We ran DFT-LDA on Tl2LaLuS4 (C2/m) (on the lattice of Cs2LaLuS4) and found that its computed smallest direct gap is 1.812 eV. When GaNbC2 (P63mc) (-1.5% biaxial strain in the (11-20) plane) is calculated with MACE-MPA-0 (machine-learned potential) (remark: doubtful: it relaxed to a cell whose proportions differ from the given one's by over 8%; without LO-TO splitting), the highest zone-center phonon is 581 cm⁻¹. We ran r2SCAN meta-GGA on Ge5Si2C3 (Cm) (at 8 GPa) and found that its density of states within about 0.2 eV of the Fermi level is 0.213 states/eV per atom. We ran PET-OMat-S (machine-learned potential) on In₃PAs₂ (I4̄m2) (remark: without LO-TO splitting) and found that its highest zone-center phonon is 286 cm⁻¹. We ran SCAN on MoWN2 (P-6m2) (on the lattice of CrWN2) and found that its density of states within about 0.2 eV of the Fermi level is 0.421 states/eV per atom and its mean Fermi velocity is 7.520 10⁵ m/s. We ran HSE06@PBE on the magnesium cadmium zinc oxide Mg₂CdZn₃O₆ (Cm) and found that its computed smallest direct gap is 2.803 eV. We ran DFT-LDA on Ba₂PSbO₆ (Fm3̄m) and found that its density is 6.784 g/cm³, its mean distance to the nearest neighbour is 2.017 Å, its lattice constant a is 8.002 Å and its mean distance from the O site to its 2 nearest neighbours is 2.001 Å. We ran DFT (PBE) on a two-dimensional (2D) nanosheet of BiTeI (-0.75% biaxial strain in its plane) and found that its mean distance to the nearest neighbour is 3.137 Å, its height between the outermost atoms is 3.806 Å, its shortest distance from I to its first shell of neighbours is 3.281 Å and its longest distance from I to its first shell of neighbours is 3.281 Å. When Hf3Zr2CN4 (R3m) (on the lattice of Hf3Ti2CN4) is calculated with TPSS (remark: doubtful), the density of states within about 0.2 eV of the Fermi level is 0.287 states/eV per atom. When SnPbSSe (R3m) is calculated with PET-OMAD-S (machine-learned potential), the bulk modulus is 53 GPa. We ran r2SCAN meta-GGA on the barium lanthanum ruthenium oxide Ba₂LaRuO₆ (C2/m) and found that its shortest distance from Ru to another atom is 1.963 Å. When a two-dimensional (2D) nanosheet of lead tin oxide PbSn₃O₄ (-1.2% uniaxial strain along a shortest lattice vector) is calculated with HSE06@PBE (remark: doubtful), the ionization energy is 5.3 eV. We ran CHGNet 0.3.0 (machine-learned potential) on fcc Ir (Fm-3m) and found that its shear modulus (Hill average) is 76.30 GPa, its Young's modulus (Hill average) is 213.4 GPa, its elastic constant C11 is 432.1 GPa, its elastic constant C12 is 309.5 GPa, its elastic constant C44 is 88.31 GPa and its Poisson's ratio (Hill average) is 0.399. Experimentally, Ir (Fm-3m) has a shear modulus of 210 GPa (fcc, 298 K, annealed), a Young's modulus of 528 GPa, a C11 of 580 GPa (single crystal, 300 K), a C12 of 242 GPa (fcc, 298 K), a C44 of 256 GPa (single crystal, 300 K) and a Poisson's ratio of 0.262 (fcc, 298 K, annealed). When the niobium tungsten iridium oxide NbWIr₂O₈ (Pm) is calculated with vdW-DF, the density of states within about 0.4 eV of the Fermi level is 0.462 states/eV per atom. When hexagonal ZnSe is calculated with DFT-LDA, the bulk modulus is 69 GPa. Measurements on ZnSe (F-43m) find a bulk modulus of 62.4 GPa. We ran DFT (PBEsol) on beta-Si₃N₄ (-1% uniaxial strain along [0001]) and found that its lowest optical phonon at the zone centre (negative if imaginary) is 176.4 cm⁻¹ and its mean electronic relative permittivity is 4.298. In experiments on unstrained Si3N4 (P63/m), the electronic permittivity is 4. When Al₃La₃N₂O₆ (Cm) (-1.5% uniaxial strain along [010]) is calculated with DFT (PBEsol), the hole mass (harmonic mean over directions) is 3.701 m_e, the energy relative to the unstrained cell is 1.865 meV/atom and the uniaxial stress, positive in tension is -2.571 GPa. We ran DFT (PBEsol) on PtReS₂Te₂ (Imm2) (+2% biaxial strain in the (100) plane, other dimensions held) and found that its computed band gap is 0.0 eV. When the gallium indium phosphide GaIn₆P₇ (R3m) (-2.4% biaxial strain in the (0001) plane, other dimensions held) is calculated with DFT (PBEsol), the computed band gap is 0.6 eV. When the aluminum gallium nitride Al₃GaN₄ (Pm3̄m) (+0.75% biaxial strain in the (001) plane) is calculated with GW (G0W0 from PBEsol), the computed band gap is 3.2 eV. Experiment gives Al0.75Ga0.25N (alloy, wurtzite, P63mc) a band gap of 5.25 eV (film, 300 K, deep-UV photoluminescence). When rocksalt BiY (Fm3̄m) is calculated with DFT (PBE), the volume is 32 Å³ per atom. When the hafnium titanium selenide Hf₂TiSe₆ (R3̄) (+2.4% uniaxial strain along [11-20], other dimensions held) is calculated with PBE+D3(BJ) (remark: doubtful), the density of states within about 0.2 eV of the Fermi level is 0.117 states/eV per atom. When Ba2ZrTiO6 (Fm-3m) (+2% biaxial strain in the (001) plane, other dimensions held) is calculated with DFT (PBEsol), the lowest optical phonon at the zone centre (negative if imaginary) is -106.0 cm⁻¹. When Y₂S₂Te (I4₁md) is calculated with SevenNet-l3i5 (machine-learned potential), the volume is 37 Å³ per atom.